{"compound": "alpha-Pt2Si", "method": "DFT-PBEsol", "shear sound speed (polycrystalline) [km/s]": 2.136, "elastic Debye temperature θD [K]": 288.6}
{"compound": "orthorhombic Na2SiO3", "space_group": "Cmc21, orthorhombic", "method": "DFT-HSE06", "V/N [Å3/atom]": 12.9, "observed": "volume = 12.58 Å³/atom (diffraction)"}
{"compound": "tetragonal DyCuOTe", "space_group": "P4/nmm, tetragonal", "method": "DFT-HSE06", "largest local magnetic moment (spin contribution) [μ_B]": 4.917}
{"compound": "Al6N3P2As", "space_group": "Pm", "method": "DFT-PBEsol", "enthalpy of formation [eV atom⁻¹]": -0.77}